First-principles data

- Ca3SbBO3 (P63/mmc): r2SCAN static dielectric constant 12.5
- BaSiN2 (Cmce): r2SCAN static dielectric constant 15.2
- Ag7Cu(P2O7)4 (C2): r2SCAN, with HSE06's ε∞ static dielectric constant 9.6
- SrRhTeO6 (P312): r2SCAN, with HSE06's ε∞ static dielectric constant 9.9
- hafnon (hafnium orthosilicate): HSE06 static dielectric constant 11.3; vs expt.: static permittivity 9.71 (powder, LCR meter at 1 MHz)
- Hf2ZrGeO8 (I-42m): HSE06 static dielectric constant 22.7
- double perovskite LiBa2ReO6: r2SCAN static dielectric constant 25.0
- LAMOX (La2Mo2O9) (P1): r2SCAN static dielectric constant 22.4